Calculated properties

Crystal; Space group; Case; Theory; Remark; Result; experiment
ordered TiSi0.5Sn0.5; I-4m2; -; HSE06; -; computed band gap 0.00 eV; -
Cd6ZnSe7; R3m; -; HSE06; -; computed band gap 1.51 eV; -
CaSn3Se4; Pm-3m; -; LDA; -; elastic Debye temperature 258.0 K; -
AuCuGa2O4; P-6m2; -; PBEsol; doubtful: the gap is so narrow that the bands may be inverted; electron effective mass 0.43 m_e; -
AuCu; Pm-3m; -; HSE06; -; volume 14.8 Å³/atom; AuCu (P4/mmm): volume 14.39 Å³/atom (diffraction)
Al4CS4; Cmc2_1; -; evGW0@r2SCAN; -; computed band gap 4.12 eV; -
Pt3Pd; Pm-3m; on the lattice of Pt3Ag; optB86b-vdW; doubtful; mean Fermi velocity 2.732 10⁵ m/s; -
TaPt5; C2/m; +3% biaxial strain in the (001) plane; rVV10; -; "density of states within about 0.2 eV of the Fermi level 0.734 states/eV per atom; energy relative to the unstrained cell 25.33 meV/atom; mean in-plane stress, positive in tension 7.940 GPa"; -
RbK2Cl3; P-3m1; -; HSE06; -; computed smallest direct gap 6.324 eV; -
CuNiGe3O8; Cm; -1.5% biaxial strain in the (100) plane; r2SCAN; doubtful: two programs disagree under PBEsol; magnetic moment 0.23 μB/atom; -
InGeSbSe4; R3m; -; HSE06; doubtful: it includes the strain energy of another functional's geometry; formation energy -0.33 eV/atom; -
pyrite-type palladium dinitride; -; -; HSE12; -; computed band gap 0.62 eV; -
CdInPS; R3m; -1.2% uniaxial strain along [0001]; r2SCAN; -; "lattice constant a 4.177 Å; lattice constant c 20.22 Å; density 4.731 g/cm³; mean distance to the nearest neighbour 2.530 Å; shortest distance from P to its first shell of neighbours 2.531 Å; longest distance from P to its first shell of neighbours 2.531 Å"; -
ordered Mg0.75Zn0.25O; P-6m2; -; r2SCAN; -; "mean lattice thermal conductivity at 300 K 32.52 W/(m K); lattice thermal conductivity across the c axis at 300 K 29.84 W/(m K); lattice thermal conductivity along the c axis at 300 K 37.86 W/(m K); mean lattice thermal conductivity at 300 K with a single isotope of each element 33.88 W/(m K)"; -
Ba2YAgO4; P4/mmm; -; LDA; -; computed smallest direct gap 2.104 eV; -
Li4CuNBrCl; Imm2; +0.5% biaxial strain in the (010) plane; GW (G0W0 from r2SCAN); -; computed smallest direct gap 2.176 eV; -